Simulation summary

crystal; symmetry; case; functional; calculated smallest direct gap [eV]; measured
cadmium telluride; -; -0.5% biaxial strain in the (110) plane; GW (G0W0@PBEsol); 1.318; unstrained CdTe (F-43m): band gap = 1.5 eV (bulk)
antifluorite rubidium selenide; Fm-3m; at 0.5 GPa; DFT-r2SCAN; 2.605; -
rhombohedral CaCSe3; R-3c; -; HSE06@PBE; 1.971; -
zincblende zinc oxide; -; -1% uniaxial strain along [001]; PBE0@PBE; 3.155; unstrained ZnO (zinc blende, F-43m): band gap = 3.27 eV
CsCl-type CsBr; Pm-3m; at 2 GPa; GW (G0W0@PBE); 6.727; CsBr (CsCl type, Pm-3m) at ambient pressure: band gap = 7.3 eV (mostly low-temperature values)
cubic beryllium telluride; F-43m; at 2 GPa; GW (G0W0@LDA); 4.630; BeTe (zinc blende, F-43m) at ambient pressure: smallest direct gap = 4.1 eV (300 K, optical reflection)
antifluorite Li2S; Fm-3m; -1.2% biaxial strain in the (111) plane; GW (G0W0@PBE); 6.141; -
rhombohedral ordered AlP0.75As0.25; R3m; -; mBJ; 2.995; -
delafossite LaCuO2; -; -; DFT-HSE06; 4.176; -
BeZnS2; P3m1; -3% biaxial strain in the (0001) plane; DFT-PBEsol; 2.919; -
MgO; Fm-3m; +2% biaxial strain in the (110) plane; GW (G0W0@PBEsol); 6.740; unstrained MgO (Fm-3m): band gap = 7.8 eV (direct)
wurtzite CdS; P63mc; at 4 GPa; TASK; 2.841; CdS (P63mc) at ambient pressure: band gap = 2.4 eV (295 K)
B2AsSb; P-4m2; +3% biaxial strain in the (100) plane; DFT-PBEsol; 0.521; -
hexagonal diamond silicon; P6_3/mmc; +3% biaxial strain in the (0001) plane; GW (G0W0@PBE); 1.090; unstrained Si (crystalline silicon, Fd-3m): smallest direct gap = 3.35 eV (E0' transition)
trigonal Sc2InN3; P-3m1; -; DFT-HSE06; 3.366; -
ThCr2Si2-type BaCu2S2; -; -; DFT-r2SCAN; 0.750; BaCu2S2 (α, Pnma): band gap = 2.3 eV
CuCl; F-43m; on the lattice of CuBr; PBEsol0; 2.165; unstrained CuCl (F-43m): band gap = 3.35 eV (bulk)
tetragonal lead titanate; P4mm; -2.4% biaxial strain in the (001) plane, other dimensions held; DFT-HSE06; 3.776; -
cubic boron arsenide; F-43m; +3% biaxial strain in the (001) plane; GW (G0W0@PBE); 3.589; unstrained BAs (zinc blende, F-43m): smallest direct gap = 4.12 eV (300 K, spectroscopic ellipsometry)
rhombohedral InAlO3; R3m; +1.2% biaxial strain in the (0001) plane; DFT-PBEsol; 2.321; -
perovskite potassium magnesium fluoride; -; +0.8% biaxial strain in the (001) plane; r²SCAN+rVV10; 8.595; -
cubic calcium chloride; Fm-3m; -; optB88-vdW; 5.097; CaCl2 (Pnnm): band gap = 10.5 eV (single crystal, XPS and quantum yield)
wurtzite zinc sulfide; -; -; DFT-r2SCAN; 2.794; band gap = 3.91 eV (2H, 2 K, gap at Gamma)
LiPN2; I-42d; -; GW (G0W0@PBEsol); 6.210; -
aluminum nitride; -; -; GW (G0W0@PBEsol); 5.765; band gap = 6.2 eV (2H, 300 K)
tetragonal ordered Cd0.5Zn0.5S; P-4m2; -; PBEsol0; 3.203; -
trigonal TaInN2; P3m1; -; HSE06+D3(BJ)-ATM; 0.442; -
cubic HfPtSi; F-43m; -1.5% biaxial strain in the (111) plane; vdW-DF-cx; 2.013; -
trigonal ScInAlN3; P3m1; +1% uniaxial strain along [0001]; DFT (LDA); 2.061; -
xenotime-type lutetium phosphate; -; at 12 GPa; HSE06@PBE; 8.550; LuPO4 (I41/amd) at ambient pressure: optical gap = 8.6 eV (host exciton creation energy)
thallium indium disulfide-III; -; -; HSE06@PBE; 1.891; TlInS2 (layered, C2/c): smallest direct gap = 2.58 eV (10 K, absorption and reflection spectroscopy)
trigonal Ga2AlP3; P3m1; -; HSE06@PBE; 2.842; -